Simulation summary

PET-OMat-S (machine-learned potential) predicts that ScRhPt2 intermetallic (space group P4/mmm, tetragonal) (under uniaxial strain of -2% in the [100] direction) (remark: without LO-TO splitting) has a highest zone-center phonon of 235 cm-1. DFT-LDA predicts that ordered Ge<sub>0.5</sub>Sn<sub>0.5</sub>SSe (space group Cm, No. 8) has a calculated smallest direct gap of 0.579 eV. PET-MAD-S 1.6 (machine-learned potential) predicts that Ca<sub>2</sub>BiSb<sub>2</sub> (space group Immm, No. 71) (+1.2% (100) biaxial strain) has an energy relative to the unstrained cell of 1.897 meV/atom and a mean in-plane stress, positive in tension of 0.810 GPa. MACE-MPA-0 (machine-learned potential) predicts that InGa<sub>6</sub>P<sub>7</sub> (space group R3m, No. 160) (-2% (0001) biaxial strain) has a lowest optical phonon at the zone centre (negative if imaginary) of 37.64 cm⁻¹. GGA-PBEsol predicts that PdTeBr2 (space group P21/m) (remark: doubtful: the gap is so narrow that the bands may be inverted) has a hole mass (harmonic mean over directions) of 0.607 m_e. GGA-PBEsol gives Cs<sub>6</sub>AgAu<sub>3</sub>I<sub>2</sub> (space group I4mm, No. 107) (remark: doubtful) a mean electronic relative permittivity of 5.219 and a long-wavelength refractive index (mean over directions) of 2.284. OFR2 gives RhGe<sub>2</sub> (space group Fm-3m, No. 225) (constrained to the RhSn<sub>2</sub> lattice) a density of states within about 0.2 eV of the Fermi level of 0.515 states/eV per atom and a mean Fermi velocity of 6.493 10⁵ m/s. Measurements on Cs2ZrF6 (P-3m1) find a volume of 19.81 Å³/atom (diffraction). MACE-MPA-0 (machine-learned potential) predicts that Cs2ZrF6 (space group P-3m1) has a volume of 21.7 Å³/atom. HSE predicts that AlB<sub>4</sub>N<sub>5</sub> (space group I-4m2, No. 119) (-1.5% (001) biaxial strain) has a calculated band gap of 4.55 eV. TM predicts that ordered Cd<sub>0.5</sub>Hg<sub>0.25</sub>Mg<sub>0.25</sub>S (space group R3m, No. 160) has a calculated smallest direct gap of 0.924 eV. GW (G₀W₀@PBEsol) predicts that BiTeS<sub>2</sub> (space group C2, No. 5) has a calculated band gap of 0.89 eV. r²SCAN gives RbKAuAs (space group P2<sub>1</sub>/m, No. 11) (-0.75% (010) biaxial strain) an energy relative to the unstrained cell of 0.496 meV/atom and a mean in-plane stress, positive in tension of -0.342 GPa. r²SCAN gives CuAgB<sub>2</sub>S<sub>2</sub>Se<sub>2</sub> (space group C2, No. 5) a shortest distance from B to its first shell of neighbours of 1.934 Å and a longest distance from B to its first shell of neighbours of 2.110 Å. Experiment gives unstrained LaAlO3 (perovskite, R-3c) a band gap of 5.6 eV. GGA-PBEsol predicts that rhombohedral perovskite LaAlO<sub>3</sub> (-4.5% biaxial (0001) strain at constant perpendicular cell length) has a calculated smallest direct gap of 3.408 eV. PET-MAD-S 1.6 (machine-learned potential) predicts that ordered MgSi<sub>0.75</sub>Ge<sub>0.25</sub>N<sub>2</sub> (space group P1, No. 1) has an energy of mixing from MgSiN2 and MgGeN2 in the Pna21 structure of 2.386 meV/atom. GGA-PBEsol gives In<sub>2</sub>AlNSb<sub>2</sub> (space group P3m1, No. 156) a density of states within about 0.2 eV of the Fermi level of 0.214 states/eV per atom.